DFT-HSE06 run on GaN₄PZn₂ [I-4, No. 82] finished: computed band gap = 3.9 eV
DFT-PBEsol run on HfGeO₄ (hafnium germanate) [Cmmm, No. 65], at 5 GPa finished: volume = 11 Å³ per atom [measured: HfGeO4 (I41/a) at ambient pressure: volume 10.34 Å³/atom (diffraction)]
DFT (LDA) run on ZnAsSe2S [P-1] finished: computed smallest direct gap = 0.888 eV
PET-MAD-S 1.6 (machine-learned potential) run on CuLi₅O₂Te [P4/mmm, No. 123] finished: volume = 14 Å³ per atom
DFT-r2SCAN run on Hf₃La [P-6m2, No. 187] finished: resistivity times mean free path, ρλ (in the basal plane) = 14.47 10⁻¹⁶ Ω m², resistivity times mean free path, ρλ (along c) = 23.28 10⁻¹⁶ Ω m²
HISS run on AlB2P2Sb [P3m1] finished: volume = 16 Å³ per atom
DFT-r2SCAN run on CdO₈S₂Sr [R-3, No. 148] (remark: doubtful) finished: hole mass (harmonic mean over directions) = 3.091 m_e
DFT-r2SCAN run on CuGaTe₄Zn₂ [I-42m, No. 121] (remark: without LO-TO splitting) finished: highest zone-center phonon frequency = 201 cm⁻¹
SCAN run on PbSbTe₃ [P2₁/m, No. 11] finished: density of states within about 0.2 eV of the Fermi level = 0.537 states/eV per atom
DFT-HSE06 run on Cu₃In₃Pd₂ [P-62m, No. 189] finished: volume = 17 Å³ per atom
OFR2 run on AlNbO₄ (aluminum orthoniobate) [P2/c, No. 13] finished: mean electron effective mass = 1.40 electron masses
PET-OMat-S (machine-learned potential) run on Ge₂MoTi₂Zr [P4mm, No. 99] finished: elastic constant C44 = 60.24 GPa, Poisson's ratio (Hill average) = 0.323, longitudinal speed of sound in a polycrystal = 5.490 km/s, transverse speed of sound in a polycrystal = 2.809 km/s, elastic Debye temperature = 365.6 K
r²SCAN+rVV10 run on CoCrFe₄ [F-43m, No. 216] finished: volume = 12 Å³ per atom
DFT-HSE06 run on TiAl3-type Pt₃V, -0.75% uniaxial strain along [110] finished: net magnetic moment = 0.3 μB per atom [measured: unstrained Pt3V (I4/mmm): saturation moment per atom 0.025 μB (4.2 K, high-field magnetization to 150 kOe)]
DFT-r2SCAN run on Heusler AlCo₂Nb [Fm-3m, No. 225], +1.6% biaxial strain in the (001) plane finished: net magnetic moment = 0.5 μB per atom [measured: unstrained AlCo2Nb (Fm-3m): saturation moment per atom 0.338 μB (at 4.2 or 5 K)]
DFT-r2SCAN run on Ge9Si [I-4] finished: lattice constant a = 8.930 Å, lattice constant c = 5.648 Å, density = 5.027 g/cm³, mean distance to the nearest neighbour = 2.430 Å, mean distance from Ge to its 4 nearest neighbours = 2.450 Å
WC run on KRbTe [F-43m, No. 216] (remark: doubtful) finished: hole mass (harmonic mean over directions) = 2.432 m_e
DFT-HSE06 run on Y4AsSbBi2 [P2/m], on the lattice of Sc4AsSbBi2 finished: computed band gap = 0.0 eV
DFT-HSE06 run on Ba₃Hf₂O₉Pb [P-3m1, No. 164] finished: computed band gap = 4.6 eV
DFT-r2SCAN run on L12 Rh₃V, -2.4% uniaxial strain along [001] finished: density of states within about 0.2 eV of the Fermi level = 0.555 states/eV per atom, mean Fermi velocity = 5.118 10⁵ m/s, energy relative to the unstrained cell = 7.876 meV/atom, uniaxial stress, positive in tension = -7.831 GPa
DFT-r2SCAN run on NiRu₅ [P4/mmm, No. 123], on the lattice of Fe5Ni finished: mean distance to the nearest neighbour = 2.473 Å, mean distance from the Ru site to its 12 nearest neighbours = 2.564 Å
HSE06+D3(BJ) run on Se₂Te₂TiZr [P3m1, No. 156], +1% uniaxial strain along [11-20] finished: volume = 24 Å³ per atom
DFT-r2SCAN run on Cd₃Hg₂S₄Se [R3m, No. 160], +3% biaxial strain in the (0001) plane, other dimensions held finished: mean distance to the nearest neighbour = 2.610 Å, shortest distance from Hg to its first shell of neighbours = 2.604 Å, longest distance from Hg to its first shell of neighbours = 2.683 Å
DFT-PBEsol run on LiPtScSn [F-43m, No. 216], +3% biaxial strain in the (001) plane finished: computed band gap = 0.7 eV